First-principles data

tetragonal Ag6 Ge1 O8 S1 (space group I4<sub>1</sub>/amd); r²SCAN; enthalpy of formation: -0.86 eV atom⁻¹
orthorhombic thorium technetium cobalt silicide ThTcCoSi<sub>2</sub> (space group Cccm), (310) surface plane; r²SCAN; E<sub>surf</sub>: 1.81 J/m²
rhombohedral B6 Hg1 Mg3 O13 (space group R3m); a hybrid's calculation of manganese's light (HSE06 ΔSCF on r2SCAN+U's structure, scaled to measurement); E<sub>em</sub>(Mn²⁺): 2.33 eV
RbLiSc2O4 (space group P63/mmc); r2SCAN+rVV10; mass per unit volume: 4.20 g/cm3; formation energy ΔE<sub>cp</sub> relative to the most competing phases: 36 meV/atom; cohesive energy per atom: 5.90 eV atom⁻¹
Cu2NiSi (space group Cmce), (401) surface, no spin; r²SCAN; WF: 4.71 eV
rhombohedral Co1 I1 Si3 Y3 (space group R3m); r²SCAN; calculated energy gap: 0.00 eV
Zr2TiGeO8 (space group I-4); r²SCAN; compression modulus: 221 GPa
rhombohedral vanadium carbide V<sub>3</sub>C<sub>2</sub> (space group R-3c); r²SCAN; cell volume per atom: 10.2 Å3/atom
HgZn2O3 (space group Fdd2); r²SCAN; cell volume per atom: 13.4 Å3/atom
triclinic H13 Mn3 O17 P7 (space group P1); r2SCAN+U+rVV10 (remark: the magnetic order is undecided); magnetic moment per atom: 0.00 μ_B/atom
orthorhombic samarium scandium sulfide SmScS<sub>3</sub> (space group Pnma), (100) surface plane; r²SCAN; E<sub>surf</sub>: 0.81 J/m²
TiVGa6 (space group P4/mmm), (101) surface; r2SCAN+rVV10; WF: 4.48 eV
orthorhombic Dy1 F2 Li1 O1 (space group Cmcm); r²SCAN; mass per unit volume: 6.40 g/cm3; formation energy ΔE<sub>cp</sub> relative to the most competing phases: 60 meV/atom
triclinic La3 N2 O14 Y3 (space group P-1); HSE06; calculated smallest direct band-gap energy E<sub>g</sub>,dir: 3.48 eV
cubic zirconium(III) nitride (space group Fm-3m); a learned potential, on a structure that the potential relaxed and DFT didn't; volume of the MLFF-optimized structure without DFT optimization: 11.84 Å3/atom; MLIP formation energy (MLIP-relaxed structure, no DFT relaxation): -1.910 eV atom⁻¹; ML-potential decomposition energy (negative if stable, structure relaxed by the potential and not by DFT): -101 meV/atom; vs experiment: volume 11.99 Å³/atom (diffraction), formation enthalpy -366 kJ/mol (cubic)
triclinic K<sub>10</sub>H(CH<sub>3</sub>)(CN<sub>2</sub>)<sub>4</sub> (space group P-1); r2SCAN+rVV10; cell volume per atom: 16.9 Å3/atom
Ca3GeO4(O2) (space group Cmc21); r2SCAN+rVV10; magnetic moment per atom: 0.00 μ_B/atom
trigonal As1 B6 P5 (space group P3m1), H interstitial (H<sub>i</sub>); r2SCAN, against HSE06's band edges; donor CTL below the CB minimum: 1.08 eV; acceptor transition level relative to the valence band maximum: 0.59 eV; deepest defect transition level, from the nearer of the VBM and CBM: 0.59 eV; defect formation energy of interstitial hydrogen in the +1 charge state for E<sub>F</sub> at the top of the valence band: 2.84 eV
rhombohedral Ba3 S3 Se1 Sn1 (space group R3m); r²SCAN; shear modulus μ: 17 GPa; tensile modulus: 43 GPa
orthorhombic CaHfO3 (space group Pnma); r²SCAN; self-trapping energy E<sub>ST</sub> of a hole: 0.66 eV; STH level depth: 1.89 eV
monoclinic Tl2ThI6 (space group C2/c), Te(I) center; the study of a defect (r2SCAN+rVV10, against HSE06's band edges); E<sub>f</sub>(defect) at E<sub>F</sub> = (E<sub>V</sub> + E<sub>C</sub>)/2 for the most favorable chemical potentials: 0.53 eV
tetragonal sodium indium gallium telluride Na<sub>2</sub>InGaTe<sub>4</sub> (space group I-42m), (110) surface plane; r2SCAN+rVV10; ionization potential (IP): 4.17 eV
trigonal lithium yttrium nitride Li<sub>3</sub>YN<sub>2</sub> (space group P-3m1); HSE06; calculated smallest direct band-gap energy E<sub>g</sub>,dir: 3.05 eV; calculated fundamental gap including spin–orbit effects: 2.56 eV
Hf3Zr6N (space group Cmc21); r²SCAN; mass per unit volume: 8.60 g/cm3; formation energy ΔE<sub>cp</sub> relative to the most competing phases: 24 meV/atom; cohesive energy per atom: 6.21 eV atom⁻¹; total DOS at the Fermi energy: 0.67 per eV per atom
Sr4MgZnPt6F36 (space group P1); r2SCAN0; magnetic moment per atom: 0.00 μ_B/atom
orthorhombic chromium(III) molybdate (space group Pbcn), (100) surface plane, slab: large; the study of adsorption in HSE06+D4 (starting from r2SCAN's structures); oxygen adsorption energy E<sub>ads</sub> at the HSE06-D4 level: 2.80 eV
monoclinic sodium lithium zirconium oxide Na<sub>3</sub>LiZr<sub>2</sub>O<sub>6</sub> (space group C2/m); r²SCAN; cell volume per atom: 11.9 Å3/atom
hexagonal BaSn<sub>3</sub> intermetallic (space group P6<sub>3</sub>/mmc); r2SCAN+rVV10; mass per unit volume: 6.50 g/cm3; formation energy ΔE<sub>cp</sub> relative to the most competing phases: 4 meV/atom; cohesive energy per atom: 3.70 eV atom⁻¹; total DOS at the Fermi energy: 0.40 per eV per atom
monoclinic lanthanum ruthenium bismuth selenide La<sub>6</sub>RuBi<sub>3</sub>Se<sub>2</sub> (space group C2/m), (10-1) surface plane; RPBE (remark: on (10−1), next to La and Ru); RPBE energy of N<sub>2</sub> fragments coadsorbed on neighboring sites: -1.61 eV
rhombohedral rubidium hafnium nitride RbHf<sub>4</sub>N<sub>5</sub> (space group R3m); r²SCAN; equilibrium crystal shape (ECS) elongation: 1; proportion of the equilibrium particle surface occupied by the dominant facet type: 70 %; Wulff shape sphericity Ψ: 0.63
tetragonal barium silver scandium oxide Ba<sub>2</sub>AgScO<sub>4</sub> (space group P4/mmm), (110) surface plane; r²SCAN; ionization potential (IP): 4.91 eV
InGaTeO6 (space group P321); HSE06; calculated smallest direct band-gap energy E<sub>g</sub>,dir: 3.55 eV; calculated fundamental gap including spin–orbit effects: 3.55 eV